First-principles data

1. chalcostibite copper antimony disulphide: BEEF-vdW volume 22.2 Å³/atom [experimental value: volume 20.69 Å³/atom (diffraction)]
2. alpha-chromium sesquioxide: LAK computed band gap 2.95 eV [experimental value: band gap 3.5 eV (eskolaite)]
3. tetragonal CsPb2Br5: HSE06+D3 bulk modulus 19 GPa [experimental value: bulk modulus 11.5 GPa (tetragonal layered, high-pressure diffraction)]
4. rock salt chromium(III) nitride [Fm-3m, No. 225]: HSEsol (remark: in its own antiferromagnetic order) magnetic moment 0.00 μB/atom
5. zinc blende copper monochloride [F-43m, No. 216]: SCAN isotropic shear modulus 10.1 GPa, isotropic Young's modulus 28.5 GPa, isotropic Poisson's ratio 0.414, elastic constant C11 63.1 GPa, elastic constant C12 51.3 GPa, elastic constant C13 51.3 GPa [experimental value: shear modulus 8.78 GPa (zincblende, Hill average from single-crystal stiffnesses, ultrasonic pulse), Young's modulus 24.8 GPa, Poisson's ratio 0.396 (zincblende, Hill average from single-crystal stiffnesses, ultrasonic pulse), C11 47 GPa (sphalerite, 300 K), C12 36.3 GPa (cubic, single crystal, 298 K)]
6. rock-salt EuSe [Fm-3m]: r²SCAN+D4 (remark: the same as its TO mode, since it is a metal in this method) LO phonon at Γ 137 cm⁻¹ [experimental value: zone-centre LO phonon 182 cm⁻¹ (face centered cubic)]
7. monocalcium dialuminate (CaAl4O7) [C2/c, No. 15]: PBE0 computed band gap 6.56 eV
8. vanadium oxymonochloride (VOCl) [Pmmn, No. 59]: B3LYP (remark: it relaxed far from the starting structure) lattice constant a 3.351 Å, lattice constant b 3.779 Å, lattice constant c 12.477 Å [experimental value: a = 3.3, b = 3.78, c = 7.91 Å (diffraction, on the paper's own axes)]